## Sc4CoCu2Ga (R-3m)
GGA-PBEsol results
remark: without LO-TO splitting
highest Γ-point phonon frequency: 256 cm-1

## LaIrGaSi (Cmcm, orthorhombic)
r2SCAN meta-GGA results
remark: without LO-TO splitting
highest Γ-point phonon frequency: 322 cm-1

## ordered BiSb2O4Br0.5Cl0.5 (I4/mmm, tetragonal)
SevenNet-l3i5 (machine-learned potential) results
remark: without LO-TO splitting
highest Γ-point phonon frequency: 488 cm-1

## In4Al3NP6 (R3m, rhombohedral)
PET-OMat-S (machine-learned potential) results
remark: without LO-TO splitting
highest Γ-point phonon frequency: 498 cm-1

## Hg3Zn2S5 (I-4m2)
GGA-PBEsol results
remark: without LO-TO splitting
highest Γ-point phonon frequency: 296 cm-1

## ordered AlI0.5Br0.5 (C2/m, monoclinic)
PET-OMAD-S+D3(BJ) (machine-learned potential) results
remark: without LO-TO splitting
highest Γ-point phonon frequency: 494 cm-1

## RbKSnCl6 (I-4, tetragonal)
PET-OMAD-S+D3(BJ) (machine-learned potential) results
remark: without LO-TO splitting
highest Γ-point phonon frequency: 312 cm-1

## Sc8TeO3 (I4mm)
MACE-MPA-0 (machine-learned potential) results
remark: without LO-TO splitting
highest Γ-point phonon frequency: 372 cm-1

## FeSbP (Pmn21)
SevenNet-l3i5 (machine-learned potential) results
remark: without LO-TO splitting
highest Γ-point phonon frequency: 406 cm-1

## Hf2WSi2Ge (Cmmm, orthorhombic)
PET-MAD-S 1.6 (machine-learned potential) results
remark: without LO-TO splitting
highest Γ-point phonon frequency: 330 cm-1

## LaIn3 (Pm-3m, cubic), with the lattice vectors of CaIn3
r2SCAN meta-GGA results
remark: without LO-TO splitting
highest Γ-point phonon frequency: 156 cm-1

## Fe3Al2Ga (P-3m1, trigonal)
PET-OMat-S (machine-learned potential) results
remark: without LO-TO splitting
highest Γ-point phonon frequency: 355 cm-1

## AuPbTeF (P4/nmm)
BEEF-vdW results
remark: without LO-TO splitting
highest Γ-point phonon frequency: 200 cm-1

## BaPbTiSe4 (P2_1/m, monoclinic)
SevenNet-0 (machine-learned potential) results
remark: without LO-TO splitting
highest Γ-point phonon frequency: 329 cm-1

## RbTiPO5 (Pna2_1, orthorhombic), P = 2.5 GPa
GGA-PBEsol results
remark: without LO-TO splitting
highest Γ-point phonon frequency: 1105 cm-1

## In5BP3Sb3 (P3m1, trigonal)
MACE-MPA-0 (machine-learned potential) results
remark: without LO-TO splitting
highest Γ-point phonon frequency: 602 cm-1

## Y2CoIr2Ni (C2/m, monoclinic)
MACE-MPA-0 (machine-learned potential) results
remark: without LO-TO splitting
highest Γ-point phonon frequency: 231 cm-1

## ordered GaAs0.2Sb0.8 (I-4, tetragonal)
GGA-PBEsol results
remark: without LO-TO splitting
highest Γ-point phonon frequency: 241 cm-1

## ordered Hg0.5Cd0.5S0.75Te0.25 (P4mm, tetragonal)
MACE-MPA-0 (machine-learned potential) results
remark: without LO-TO splitting
highest Γ-point phonon frequency: 269 cm-1

## Pb4Hg2S5Se (P3m1)
PET-OMat-S (machine-learned potential) results
remark: without LO-TO splitting
highest Γ-point phonon frequency: 244 cm-1

## Zr4AuIn3 (P4/mmm, tetragonal)
SevenNet-0 (machine-learned potential) results
remark: without LO-TO splitting
highest Γ-point phonon frequency: 154 cm-1

## CaAlGe (P-6m2), on the lattice of BaAlGe
r2SCAN meta-GGA results
remark: without LO-TO splitting
highest Γ-point phonon frequency: 339 cm-1

## AsSb2Te4 (R-3m, rhombohedral)
DFT-LDA results
remark: without LO-TO splitting
highest Γ-point phonon frequency: 155 cm-1

## Ti2Fe2In (P4/mbm, tetragonal)
PET-OMat-S (machine-learned potential) results
remark: without LO-TO splitting
highest Γ-point phonon frequency: 291 cm-1

## ScBiSe3 (P2_1/m, monoclinic)
GGA-PBEsol results
remark: without LO-TO splitting
highest Γ-point phonon frequency: 270 cm-1

## ZnNbF6 (Fm-3m, cubic)
GGA-PBEsol results
remark: without LO-TO splitting
highest Γ-point phonon frequency: 666 cm-1

## Sc3VCo4 (R-3m)
SevenNet-0 (machine-learned potential) results
remark: without LO-TO splitting
highest Γ-point phonon frequency: 249 cm-1

## Pt2Cu3Al5 (P4/mmm, tetragonal)
MACE-MPA-0 (machine-learned potential) results
remark: without LO-TO splitting
highest Γ-point phonon frequency: 347 cm-1

## ordered CdSe0.8Te0.2 (I4/mmm, tetragonal)
GGA-PBEsol results
remark: without LO-TO splitting
highest Γ-point phonon frequency: 161 cm-1

## Tl3AsS3 (R3m, rhombohedral), biaxially strained by +0.8% in the (0001) plane
GGA-PBEsol results
remark: without LO-TO splitting
highest Γ-point phonon frequency: 343 cm-1
measured: unstrained Tl3AsS3 (R3m): highest zone-centre phonon 357 cm⁻¹ (powder, 77 K, infrared absorption)

## carbon dioxide (CO2) (R-3c, rhombohedral), P = 3 GPa
r2SCAN+D3(BJ) results
remark: without LO-TO splitting
highest Γ-point phonon frequency: 2426 cm-1
measured: CO2 (alpha-CO2 (cubic), Pa-3): highest zone-centre phonon 2344 cm⁻¹ (film, 65 K, infrared transmission spectroscopy)

## Mg3RuPd2Si3 (P-62m, hexagonal)
GGA-PBEsol results
remark: without LO-TO splitting
highest Γ-point phonon frequency: 374 cm-1